Computed values

* wurtzite indium phosphide, Te incorporated on the In sublattice (Te_In), 1/24 substitution: CAM-B3LYP computed widest band gap in the vicinity of the Fermi level 2.973 eV, computed ε(lowest unoccupied) − ε(highest occupied) 2.973 eV, net spin magnetization integrated over the cell 1 μ_B, max. atomic spin moment m_s 0.362 μ_B; vs experimental value: InP (P63mc): band gap 1.42 eV (nanostructure, 300 K, photoluminescence)
* Sn3Ge5 (Pmm2), Al substituting for Sn (site 1 of 3), 1 in 12: MACE-MPA-0 (machine-learned potential) substitutional energy -0.04 eV
* tetragonal Ag2 Ba2 Co1 O2 Se2(100) surface (I4/mmm), thickness t = 6.0 Å: DFT (PBEsol) total magnetic moment per atom 0.29 μ_B/atom
* Ga3 Sr2 Zn6, (10-10) thin film, film thickness ~13 Å, plane indexed on the ordered lattice, In replacing the outermost Ga atoms: DFT (r2SCAN) WF 3.52 eV